DFT results

tetragonal Al2As3Ga (I-4m2, No. 119)
functional: DFT-PBE
hole effective mass m_h* harmonically averaged over directions: 0.168 mₑ
G_H: 39.99 GPa
Hill-averaged Young's modulus: 99.35 GPa
ν (Hill average): 0.242
calculated Vickers hardness (empirical relation): 6.039 GPa

GeSiN2O (Cm), -1% biaxial strain in the (001) plane
functional: DFT-PBE
calculated electronic band gap: 3.77 eV

GeS4Sb2, two-dimensional structure, in-plane ε_xx = ε_yy = +0.5%
functional: rev-vdW-DF2
remark: doubtful
EA: 6.18 eV

orthorhombic cesium strontium chloride (CsSrCl3) (Cmcm, No. 63), -0.75% equibiaxial strain in (100)
functional: PBEsol+D3(BJ)
remark: doubtful: it relaxed to a cell whose proportions differ from the given one's by over 8%
CBM effective mass: 0.66 mₑ

orthorhombic AsClFe (Pmn21, No. 31), under 7.5 GPa
functional: DFT-PBEsol
unit cell dimension a: 3.328 Å
lattice constant b: 5.616 Å
c: 4.713 Å
D_calc: 6.266 g/cm^3
mean nearest-neighbour distance: 2.217 Å
shortest Cl nearest-neighbour distance: 2.221 Å

BiSbSe3, two-dimensional structure, in-plane ε_xx = ε_yy = +2.25%
functional: r2SCAN+D4
remark: doubtful
EA: 5.32 eV

spinel CdS4Y2 (Fd-3m, No. 227), -1.5% equibiaxial strain in (001)
functional: DFT-r2SCAN
lowest zone-center optical phonon frequency (negative if imaginary): 57.63 cm-1
orientationally averaged electronic relative permittivity ε_r,∞: 5.556
orientationally averaged refractive index in the long-wavelength limit: 2.357

tetragonal AuFOPb (P4/nmm, No. 129)
functional: RPBE
remark: doubtful
density of states within about 0.2 eV of the Fermi energy: 0.146 states/eV per atom

scotlandite (lead sulfite)
functional: DFT-PBEsol
ΔE_f: -1.39 eV per atom
observed: PbSO3 (phase not stated): formation enthalpy -669.9 kJ/mol (298 K)

trigonal AgCo10Ni (P3m1, No. 156)
functional: EAM (force field)
V/N: 11.7 Å³/atom

orthorhombic AgBiCl2S (Cmcm, No. 63)
functional: r2SCAN+D3(BJ)
CBM effective mass: 0.38 mₑ

cristobalite-type BAsO4 (I-4), +2% uniaxial strain along [110]
functional: PBE0@PBE
calculated electronic band gap: 7.06 eV

Ga3AlO6 (Cm), -1.5% uniaxial strain along [001]
functional: SevenNet-0 (machine-learned potential)
E_strain: 1.559 meV/atom
uniaxial stress (tension positive): -3.152 GPa

tetragonal SiTi (I-4m2, No. 119)
functional: DFT-PBE
D_calc: 3.942 g/cm^3
mean nearest-neighbour distance: 2.517 Å
unit cell dimension a: 4.846 Å
c: 2.725 Å
average distance from the Ti site to its 6 nearest neighbors: 2.586 Å
observed: SiTi (yeite, FeB type, Pnma): density 4.24 g/cm³ (single crystal, calculated from EBSD cell and empirical formula)

TiAl (P4/nmm), -0.5% uniaxial strain along [100]
functional: DFT-r2SCAN
density of states within about 0.2 eV of the Fermi energy: 0.905 states/eV per atom
Fermi velocity averaged over the Fermi surface: 2.597 10⁵ m/s
E_strain: 0.274 meV/atom
uniaxial stress (tension positive): -0.827 GPa

tetragonal ordered Ca0.5Sr0.5SnO3 (P4/mmm, No. 123), under 12 GPa
functional: RPBE
remark: doubtful
hole effective mass m_h* harmonically averaged over directions: 1.008 mₑ

monoclinic zinc tungstate (ZnWO4) (P2/c, No. 13), applied [100]–[010] shear of +1.5%
functional: DFT-PBEsol
mean nearest-neighbour distance: 1.879 Å
shortest Zn nearest-neighbour distance: 2.028 Å
maximum distance from Zn to its first-shell neighbors: 2.219 Å

trigonal AlO3Y (P3m1, No. 156), +1% equibiaxial strain in (0001)
functional: HSE06@PBE
calculated electronic band gap: 4.54 eV

rhombohedral GaMn2Ni4Tl (R-3m, No. 166)
functional: MACE-MPA-0 (machine-learned potential)
G_H: 38.33 GPa
Hill-averaged Young's modulus: 104.4 GPa
second-order elastic constant C11: 234.9 GPa
second-order elastic constant C12: 90.03 GPa
second-order elastic constant C13: 87.64 GPa
second-order elastic constant C33: 159.8 GPa

M'-YTaO4 (P2/c), +0.8% biaxial strain in the (001) plane
functional: DFT-PBE
static ε_r: 20.1

CoAl3 (P4/mmm), +2.4% uniaxial strain along [100]
functional: PET-OMat-S (machine-learned potential)
V/N: 14.4 Å³/atom

trigonal CoPd3Se2Te2 (P3m1, No. 156), +1.2% equibiaxial strain in (0001)
functional: DFT-PBE
remark: doubtful
density of states within about 0.2 eV of the Fermi energy: 0.746 states/eV per atom

O'3-sodium nickel oxide (C2/m, No. 12)
functional: DFT-PBE
remark: not the ground state
maximum site-projected spin moment: 0.689 μ_B
observed: ordered moment 1 μB (monoclinic Jahn-Teller distorted layered structure, powder, for Ni, neutron diffraction)

cubic Al2Ba (Fd-3m, No. 227)
functional: DFT-PBEsol
density of states within about 0.2 eV of the Fermi energy: 0.526 states/eV per atom

CrFeAs (P-62m)
functional: DFT-PBE
remark: not the ground state
ΔE_f: -0.09 eV per atom

tetragonal ordered Zr0.5Ti0.5N (P4/mmm, No. 123), +0.5% equibiaxial strain in (110)
functional: DFT-PBEsol
calculated electronic band gap: 0.00 eV

BaTiO3 (Amm2), at 3 GPa
functional: DFT-HSE06
calculated lowest direct band-gap energy E_dir: 4.118 eV
observed: BaTiO3 (tetragonal, P4mm) at ambient pressure: smallest direct gap 3.05 eV (single crystal, 298 K, from k^2 extrapolation, optical absorption edge)

Br6CdSn, two-dimensional structure
functional: PBE+D3(BJ)
remark: doubtful
CBM effective mass: 2.41 mₑ

orthorhombic Mo3S8Zr (Pmm2, No. 25), -2.4% equibiaxial strain in (010)
functional: rev-vdW-DF2
remark: doubtful: the average over energy may be far from the value at the Fermi level itself, and can even change the other way
density of states within about 0.4 eV of the Fermi energy: 0.312 states/eV per atom

trigonal ordered Ga0.5Al0.5As0.5Sb0.5 (P3m1, No. 156)
functional: DFT (LDA)
V/N: 25.3 Å³/atom

tetragonal Co5NiRu2 (P4/mmm, No. 123)
functional: DFT-PBEsol
net magnetization: 0.78 Bohr magnetons per atom

tetragonal Al2LuO6Y (I-42m, No. 121), under 5 GPa
functional: PET-OMat-S (machine-learned potential)
lowest zone-center optical phonon frequency (negative if imaginary): -194.8 cm-1